Formula & Symmetry & Method & Volume [Å³/atom] & experiment \\
\hline
CaMn2O4-type MgMn2O4 & - & r²SCAN+U & 9.8 & MgMn2O4 (I41/amd): volume 10.88 Å³/atom (diffraction) \\
As2Se2S & R-3m & HSE06+D3 & 20.8 & - \\
GeNS & Pbcn & DFT-r2SCAN & 16.7 & - \\
LiIn5S8 & F-43m & DFT-HSE06 & 22.5 & - \\